[PBEsol] AgZn2AlSe4 (silver zinc aluminum selenide) (No. 121): average volume per atom = 23.2 Å³ per atom
[GW (G0W0 from PBE)] strontium thioaluminate (SrAl2S4) (No. 66): computed band gap Eg = 5.30 eV
[r²SCAN] Sc6PtSe2 (scandium platinum selenide) (No. 189): lattice parameter a = 7.514 angstrom, cell length c = 3.718 angstrom, density = 5.688 g/cm³, average nearest-neighbor distance = 2.805 angstrom, min. internuclear distance = 2.674 angstrom
[PBEsol] K2Pd3Te4 (Fmmm), (001) surface, 13.5 Å film: ionization potential (IP) = 3.48 eV
[r2SCAN+rVV10] ScIn7N8 (scandium indium nitride) (No. 12), As(N) (site 1 of 4), 1 in 16: energy of substitution = 3.29 eV
[PBEsol] Ta2Mn3Ge (R-3m), Ti substituting for Ta, 1 in 8: density of electronic states g(E) within roughly 0.4 eV on either side of the Fermi level = 0.976 states/eV per atom, spin polarization around the Fermi energy = 44.96 %, M_tot per cell = 10.86 μB, maximum site-projected spin moment = 1.070 μB
[r²SCAN] ScRhZn4 intermetallic (No. 216), W(Sc), 1 in 4: computed occupied-unoccupied gap = 0.000 eV
[HSE06] In2GaAlSe6 (indium gallium aluminum selenide) (No. 15): min. internuclear distance = 2.405 angstrom
[PBEsol] MgZr4Zn intermetallic (No. 123), Sc(Zr) (next to 4 Mg and 8 Zr), 1 in 16: energy of substitution = -0.09 eV
[r²SCAN] Ta3NbCo8 (P-4m2), neutral Ta vacancy (next to 12 Co, 2 Nb and 2 Ta), 24-atom cell: mean outward relaxation of the nearest neighbours around the defect = -0.050 angstrom, maximum atomic displacement in the host lattice = 0.199 angstrom
[PBEsol] NbFeB4 (niobium iron boride) (No. 191), Cr(Fe), 1 in 4: energy of substitution = -0.23 eV
[HISS] LaTa2N4 (Cmcm): density of electronic states g(E) within roughly 0.4 eV on either side of the Fermi level = 0.128 states/eV per atom
[PET-OMat-S (machine-learned potential)] ScNi2Au intermetallic (No. 123), neutral V(Sc), 32-atom cell, from the pure elements: E_form = 3.40 eV
[HSE06] HfAgGe2 (P4/nmm), (101) surface, 10.7 Å film: density of electronic states g(E) within roughly 0.2 eV on either side of the Fermi level = 0.469 states/eV per atom
[r2SCAN+D3(BJ)-ATM] Ag2Se (Pnma), (010) surface, 9.6 Å film: electron affinity = 4.41 eV
[optPBE-vdW] Zr4InSiC2 (No. 187): density of electronic states g(E) within roughly 0.4 eV on either side of the Fermi level = 0.372 states/eV per atom
[HSE06] Pd3Cu3In2 intermetallic (No. 47), Ag(Pd) (site 2 of 3), 1 in 12: energy of substitution = 1.43 eV
[r²SCAN] TiAg2Ga (P4/mmm): average volume per atom = 16.9 Å³ per atom
[r²SCAN] YGe (I41/amd), (001) surface, 21.3 Å film: density of electronic states g(E) within roughly 0.2 eV on either side of the Fermi level = 0.652 states/eV per atom
[rVV10] Mg3Sn5O8 (magnesium tin oxide) (No. 6), neutral V(Sn) (site 4 of 5), 32-atom cell, from the pure elements: E_form = 2.14 eV
[DD-PBE0] orthorhombic magnesium germanium nitride (No. 33), Bi(Ge), 1 in 8: computed largest gap near EF = 1.655 eV, computed occupied-unoccupied gap = 1.422 eV, M_tot per cell = 0.999 μB, maximum site-projected spin moment = 0.216 μB; vs experiment: MgGeN2 (Pna21): band gap = 4.28 eV (film, optical transmittance)
[HSEsol] Mg4Rh2AuCu intermetallic (No. 166), neutral Rh(Cu), 32-atom cell: density of electronic states g(E) within roughly 0.4 eV on either side of the Fermi level = 0.258 states/eV per atom
[PBEsol] Ga4P2AsSb (No. 6), Sn(As), 1 in 4: computed occupied-unoccupied gap = 0.000 eV
[r2SCAN+D3(BJ)] KMo6S8 (R-3), neutral O interstitial, 30-atom cell, from the pure elements: E_form = -0.53 eV
[PBEsol] FeCu8 intermetallic (No. 139), (100) face, 7.6 Å film (remark: not the ground state): surface energy per unit area = 1.95 J m⁻²
[r2SCAN+rVV10+SOC] Nb2Pd9Sb (niobium palladium antimonide) (No. 123), neutral V(Pd) (site 2 of 4), 24-atom cell, from the pure elements: E_form = 2.41 eV
[PBEsol] Ti3Sn intermetallic, (110)-oriented slab, about 10 Å thick, with Pb for the outermost Sn: average nearest-neighbor distance = 2.787 angstrom, geometric thickness (center to center of the outermost atoms) = 8.781 angstrom, separation between a replacement atom and the closest atom in the rest of the thin film = 2.954 angstrom
[PBEsol] BaMg6Ag4 intermetallic (No. 187), Ca(Mg) (11-fold site), 1 in 18: density of electronic states g(E) within roughly 0.4 eV on either side of the Fermi level = 0.536 states/eV per atom
[HSE06] Pt5Sn2 (P4/mmm): density of electronic states g(E) within roughly 0.4 eV on either side of the Fermi level = 0.177 states/eV per atom
[PBEsol] RhCoCuAl3 intermetallic (No. 38): average volume per atom = 12.5 Å³ per atom
[AM05] Sr6NbO8 (Fm-3m), neutral O vacancy (6-fold site), 30-atom cell: density of electronic states g(E) within roughly 0.4 eV on either side of the Fermi level = 0.376 states/eV per atom
[r2SCAN+rVV10] RhPtSi (rhodium platinum silicide) (No. 216), Ir(Pt), 1 in 8: density of electronic states g(E) within roughly 0.4 eV on either side of the Fermi level = 0.346 states/eV per atom